Simulation summary

## ZrNiCu4 (F-43m), V substituting for Zr, 25% V
HSE06 hybrid DFT results
mean density of states in a window of roughly ±0.4 eV centred on E$_{F}$: 0.354 states/eV per atom

## BaSiF$_{6}$ (barium fluorosilicate) (Fm-3m), (110) face, film 12.1 angstroms in thickness
optB88-vdW results
electron affinity: 2.83 eV

## LaPd$_{4}$Al (Cmmm), neutral interstitial La, cell size N$_{atoms}$ = 36
r2SCAN+SOC results
mean density of states in a window of roughly ±0.4 eV centred on E$_{F}$: 0.429 states/eV per atom

## GaGeSb (P-3m1), neutral Sb-on-Ge antisite, cell size N$_{atoms}$ = 24
HSE06 hybrid DFT results
mean density of states in a window of roughly ±0.4 eV centred on E$_{F}$: 0.149 states/eV per atom

## HgSe (mercuric selenide) (Pmmn), (100) face, film 10.8 angstroms in thickness
PET-OMat-S (machine-learned potential) results
surface energy σ: 0.13 J/m2

## Pd$_{2}$B (Pnnm)
r2SCAN meta-GGA results
lattice constant a: 4.706 angstrom
lattice parameter b: 5.142 angstrom
c lattice constant: 3.145 angstrom
experiment: a = 4.692, b = 5.127, c = 3.11 Å (diffraction, on the paper's own axes)

## Sb3TeSe (P2/m)
PET-MAD-S 1.6 (machine-learned potential) results
remark: doubtful: it relaxed to a cell whose proportions differ from the given one's by over 8%
atomic volume: 30.0 Å³/atom

## VCr$_{2}$ (Fd-3m)
DFT (PBEsol) results
atomic volume: 12.1 Å³/atom

## ZrAu$_{2}$, (100) thin film, ~7 Å thick, outermost Au replaced by Cu
DFT (PBEsol) results
average nearest-neighbor distance: 2.620 angstrom
separation of the outermost nuclei along the surface normal: 4.883 angstrom
nearest-neighbour separation between a substitutional atom and the host film: 2.627 angstrom

## In$_{6}$GaB$_{3}$P$_{4}$As$_{6}$ (C2)
DFT (PBEsol) results
remark: doubtful: it relaxed to a cell whose proportions differ from the given one's by over 8%
enthalpy of mixing ΔH$_{mix}$ from the Imm2 end members In$_{3}$Ga$_{2}$P$_{2}$As$_{3}$ and In$_{3}$B$_{2}$P$_{2}$As$_{3}$: 11.24 meV atom⁻¹

## In$_{6}$P$_{2}$AsSb$_{3}$ (Pm), neutral Sb-site vacancy (site 3 of 3), cell size N$_{atoms}$ = 24
N12 results
calculated HOMO-LUMO energy gap ΔE$_{HL}$: 0.000 eV

## Y2HfN3 (I4/mmm), Bi substituting for Y, 1 in 10
r2SCAN meta-GGA results
ΔE$_{sub}$: 6.35 eV